HISS run on AlGa3P3Sb [Pm, No. 6] finished: atomic volume = 22.0 A^3/atom
PET-MAD-S 1.6 (machine-learned potential) run on CdI6RhTl [P312, No. 149] finished: atomic volume = 39.8 A^3/atom
DFT-LDA run on Heusler CuRh2Sn finished: atomic volume = 14.0 A^3/atom; vs measured: volume = 14.51 Å³/atom (diffraction)
DFT-LDA run on GeHf2N4 [I-42d, No. 122], +2.4% uniaxial strain along [001] finished: atomic volume = 12.4 A^3/atom
B3PW91 run on InAl3PSb3 [R3m] finished: atomic volume = 28.5 A^3/atom
vdW-DF3-opt1 run on D019 SnTi3 [P63/mmc, No. 194] finished: atomic volume = 17.4 A^3/atom
r2SCAN meta-GGA run on ordered Mg0.25Cd0.75S [R3m, No. 160] finished: atomic volume = 24.7 A^3/atom
WC run on tantalum diarsenide [P4/nmm, No. 129] finished: atomic volume = 17.5 A^3/atom
DFT (PBEsol) run on AgTlGeF6 [P312], -1.5% biaxial strain in the (0001) plane finished: atomic volume = 17.8 A^3/atom
PET-OMat-S (machine-learned potential) run on iridium trioxide [R-3c, No. 167] finished: atomic volume = 11.2 A^3/atom
rVV10 run on SnZr2S2Se4 [C2] finished: atomic volume = 25.7 A^3/atom
r2SCAN meta-GGA run on MgCrO4 [I41/amd] finished: atomic volume = 11.3 A^3/atom; vs measured: MgCrO4 (Cmcm): volume = 11.78 Å³/atom (diffraction)
HSE06 hybrid DFT run on NaBiHf2O6 [Imm2], -1% uniaxial strain along [001] finished: atomic volume = 13.2 A^3/atom
r2SCAN meta-GGA run on Mg4OSe3 [P-43m, No. 215] finished: atomic volume = 21.7 A^3/atom
r2SCAN meta-GGA run on LaRhAl5 [P4/mmm] finished: atomic volume = 19.3 A^3/atom
rVV10+U+SOC run on CeSnO4 [P4/mmm], -3% biaxial strain in the (001) plane finished: atomic volume = 12.3 A^3/atom
PET-OMat-S (machine-learned potential) run on Cs2RuClBr5 [I4mm] finished: atomic volume = 36.3 A^3/atom
r2SCAN meta-GGA run on zirconium silicate [I-4m2, No. 119] finished: atomic volume = 11.4 A^3/atom; vs measured: ZrSiO4 (I41/amd): volume = 10.90 Å³/atom (diffraction)
PET-OMAD-S (machine-learned potential) run on HfMgO5Si [Cc, No. 9] finished: atomic volume = 12.1 A^3/atom
PET-OMAD-S (machine-learned potential) run on In3GaAl2As6 [Pmm2] finished: atomic volume = 25.4 A^3/atom
revTPSS run on ordered BaGa0.5Al3.5 [P-4m2, No. 115] finished: atomic volume = 22.8 A^3/atom
rMS-RPBEl run on AgCuZn [P3m1, No. 156] finished: atomic volume = 14.4 A^3/atom
PET-OMAD-S (machine-learned potential) run on BaZnO2 [Cmcm] finished: atomic volume = 15.2 A^3/atom; vs measured: BaZnO2 (P3121): volume = 16.84 Å³/atom (diffraction)
DFT-LDA run on Pd2PtZr [P4/mmm, No. 123] finished: atomic volume = 15.4 A^3/atom